Q: What does DFT (PBEsol) give for tetragonal Sr2ZrTiO6 in No. 123 (2/2 superlattice)?
A: The ρ is 5.245 g/cm³, the avg. NN distance rNN is 2.143 Å, the cell parameter a is 4.031 Å, the unit-cell parameter c is 15.99 Å, the average distance d_avg from Ti to the 6 nearest atoms is 1.979 Å and the average distance d_avg from Zr to the 6 nearest atoms is 2.041 Å.

Task: estimate the r2SCAN meta-GGA result for trigonal FeCo2Ni in No. 156.
Answer: theoretical E_gap 0.00 eV

Task: estimate the DFT-LDA result for hexagonal yttrium nickelate in No. 194.
Answer: ρ 5.704 g/cm³, avg. NN distance rNN 1.916 Å, cell parameter a 3.459 Å, unit-cell parameter c 10.99 Å and average distance d_avg from Ni to the 5 nearest atoms 1.914 Å

Q: What does DFT (PBE) give for hexagonal ordered W0.5Mo0.5Ru3 in No. 187?
A: The volume per atom is 14.3 Å³/atom.

Measurements on ScAlO3 (perovskite, Pnma) find a density of 4.28 g/cm³.
Task: estimate the r2SCAN meta-GGA result for cubic scandium aluminate in No. 221.
Answer: ρ 4.232 g/cm³, avg. NN distance rNN 1.955 Å, cell parameter a 3.610 Å and average distance d_avg from Sc to the 12 nearest atoms 2.553 Å

Q: What does DFT-LDA give for tetragonal HfScN2 in No. 123 (1/1 superlattice)?
A: The ρ is 9.527 g/cm³, the avg. NN distance rNN is 2.220 Å, the cell parameter a is 3.142 Å, the unit-cell parameter c is 4.439 Å, the average distance d_avg from Sc to the 6 nearest atoms is 2.221 Å and the average distance d_avg from Hf to the 6 nearest atoms is 2.221 Å.

Task: estimate the DFT (PBE) result for face-centered cubic rhodium metal.
Answer: near-Fermi-level density of states (DOS, window half-width ≈ 0.4 eV) 1.470 states/eV per atom

Q: What does PBE+D3(BJ) give for hexagonal ordered W0.5Mo0.5Se2 in No. 187?
A: The E_f is -0.62 eV/atom.

Task: estimate the vdW-DF2 result for hexagonal Y2In in No. 194 (remark: doubtful: it includes the strain energy of another functional's geometry).
Answer: E_f -0.27 eV/atom

Q: What does r2SCAN meta-GGA give for tetragonal LiSc in No. 129 (4/4 superlattice)?
A: The volume per atom is 23.0 Å³/atom.

Q: What does DFT-LDA give for ZrSnSe4 in C2/m?
A: The near-Fermi-level density of states (DOS, window half-width ≈ 0.4 eV) is 0.313 states/eV per atom.

Task: estimate the HSE06+D3(BJ) result for a two-dimensional structure of tin(IV) sulfide (two monolayers stacked with a 180° twist, sulfur above sulfur).
Answer: electron affinity χ 5.02 eV

Q: What does DFT-LDA give for orthorhombic titanium monoselenide in No. 62 (remark: doubtful: the average over energy may be far from the value at the Fermi level itself, and can even change the other way)?
A: The near-Fermi-level density of states (DOS, window half-width ≈ 0.4 eV) is 0.616 states/eV per atom.

Q: What does DFT (PBEsol) give for orthorhombic Co2Pt2CuNi in No. 25 (1/1 superlattice)?
A: The net magnetization is 0.83 Bohr magnetons per atom.

Task: estimate the r2SCAN meta-GGA result for rhombohedral CsLuSe2 in No. 166.
Answer: electron effective mass m* 0.44 m0

Q: What does HSE06@PBE give for a two-dimensional structure of molybdenum ditelluride (2L, θ = 180°, Te-over-hollow registry)?
A: The theoretical minimum direct energy gap is 1.488 eV.

Q: What does PET-OMAD-S (machine-learned potential) give for trigonal AlBP2 in No. 156?
A: The E_f is -0.21 eV/atom.

Q: What does MACE-MPA-0 (machine-learned potential) give for PdPtGe2 in P21/c (2 + 2 superlattice)?
A: The E_f is -0.48 eV/atom.

Measurements on CdS (P63mc) find a band gap of 2.42 eV (wurtzite, at Γ).
Task: estimate the DFT-LDA result for wurtzite cadmium sulphide in No. 186.
Answer: theoretical E_gap 1.03 eV

Q: What does DFT-LDA give for orthorhombic Ti2AlSb in No. 47?
A: The volume per atom is 16.9 Å³/atom.

Q: What does PBE+D3(BJ) give for a two-dimensional structure of ordered In0.5Ga0.5S (bilayer, 180° twist, S on top of Ga)?
A: The interlayer binding energy of the bilayer is 0.281 J/m².

Task: estimate the MS2 result for Al2GaP2As in Imm2 (remark: doubtful).
Answer: electron effective mass m* 0.33 m0

Q: What does DFT-LDA give for monoclinic HfWO4 in No. 4 (remark: doubtful: it includes the strain energy of another functional's geometry)?
A: The E_f is -2.91 eV/atom.

When SrTiO3 (Pm-3m) is measured, the volume is 11.91 Å³/atom (diffraction).
Task: estimate the DFT (PBEsol) result for cubic SrTiO3 in Pm-3m.
Answer: volume per atom 11.9 Å³/atom